First-principles data

Formula  Symmetry  Case  Functional  Remark  Result  experimental value
GeCSe4  Cc  -  GGA-PBE  -  a 13.13 Å; cell parameter along the b axis 9.079 Å; cell parameter along the c axis 5.859 Å; ρ 4.047 g/cc; avg. NN distance r_NN 2.124 Å; interaxial angle β in the conventional cell 109.7 deg  -
rhombohedral BaTiO3  R3m  +2% uniaxial strain along [0001], other dimensions held  GGA-PBE  -  mean electronic dielectric constant ε_∞ 5.320; n_∞ (orientational average) 2.307; optical anisotropy Δn (n_e − n_o) -0.158  BaTiO3 (phase not stated): size of the birefringence 0.061 (single crystal, at 546 nm, melt-grown, ferroelectric phase); unstrained BaTiO3 (P4mm): electronic permittivity 5.4; unstrained BaTiO3 (phase not stated): refractive index 2.4 (single crystal, at 589 nm, described as isotropic)
PdSc2SnO6  P-6m2, no. 187  -  MACE-MPA-0 (machine-learned potential)  -  second-order elastic constant C11 170.3 GPa; second-order elastic constant C12 204.3 GPa; second-order elastic constant C13 117.4 GPa; second-order elastic constant C33 192.2 GPa; second-order elastic constant C44 55.11 GPa  -
CuPt-ordered GaAlAs2  R3m, no. 160  -  GGA-PBEsol  -  volume per atom 22.8 Å3/atom  -
SrZnF4  Cmc21  -  GGA-PBEsol  without LO-TO splitting  highest phonon wavenumber at q = 0 (without LO–TO splitting) 467 cm⁻¹  -
HfZr2TiO8  C222  +1.2% biaxial strain in the (001) plane  GGA-PBEsol  -  calculated band gap E_g 3.02 eV  -
ScBi2FeO6  R3, no. 146  -  PET-OMat-S (machine-learned potential)  -  bulk elastic modulus 103 GPa  -
Au2BiSbSe4  Cc  -  r2SCAN+rVV10  doubtful: it includes the strain energy of another functional's geometry  E_form -0.13 eV/atom  -
Sn3SiO8  P2/m, no. 10  -  mBJ  -  calculated band gap E_g 2.93 eV  -
TiMoSTe3  P3m1, no. 156  under uniaxial strain of -0.75% in the [0001] direction  LDA  -  strain energy 0.191 meV per atom; σ (uniaxial, tension positive) -0.367 GPa  -
Li2AuGe  F-43m  -  GGA-PBEsol  -  ρ 8.008 g/cc; avg. NN distance r_NN 2.673 Å; a 6.172 Å; mean distance d_avg of the 8 nearest atoms from the Ge site 2.673 Å  a = 6.17 Å (diffraction)
Nd2Zn3Tl3  Pmmm, no. 47  (010) biaxial strain, ε = -0.8%  GGA-PBE  -  volume per atom 24.8 Å3/atom  -
HfZr3S8  P-4m2, no. 115  -  vdW-DF  -  E_form -1.59 eV/atom  -
Li3NbS4  P-43m  -  PET-OMat-S (machine-learned potential)  -  E_form -1.15 eV/atom  -
SnGe3  C2/m  -  LDA  doubtful: it includes the strain energy of another functional's geometry  energy relative to the ordered P-4m2 structure -7.290 meV per atom  -
alpha-WC  -  -  GGA-PBE  -  volume per atom 10.5 Å3/atom  volume 10.38 Å³/atom (300 K, diffraction)
GaAl2AsSb2  Imm2  -  LDA  -  calculated band gap E_g 0.56 eV  -
In6GeS  P-6m2  at 2 GPa  MACE-MPA-0 (machine-learned potential)  -  volume per atom 29.2 Å3/atom  -
Pb2HgSeTe2  I4mm, no. 107  -  GGA-PBE  -  electronic density of states near the Fermi level (within about 0.2 eV) 0.434 states/eV per atom  -
layered hexagonal AlN  P63/mmc  +1.5% biaxial strain in the (10-10) plane  SevenNet-l3i5 (machine-learned potential)  -  strain energy 3.561 meV per atom; average in-plane normal stress (+ tensile, − compressive) 3.788 GPa  -
CoAg3  P-6m2  -1% biaxial strain in the (0001) plane  GGA-PBE  -  a 2.797 Å; cell parameter along the c axis 9.469 Å; ρ 9.904 g/cc; avg. NN distance r_NN 2.763 Å; shortest Ag–neighbor distance in the first coordination shell 2.752 Å; longest Ag bond length in the first coordination shell 2.981 Å  -
TiVFe2  P4/mmm  -  GGA-PBE  -  electronic density of states near the Fermi level (within about 0.2 eV) 0.924 states/eV per atom; mean Fermi speed 2.529 10⁵ m/s; DOS spin polarization near E_F 60.65 %; maximum local spin moment 0.552 μ_B  -
GeSi5  Imm2, no. 44  -  GGA-PBE  doubtful  CBM effective mass 0.27 m_e  -
S  P3121, no. 152  -  PBE+D3(BJ)  -  ΔE relative to P3221 0.00 meV per atom  -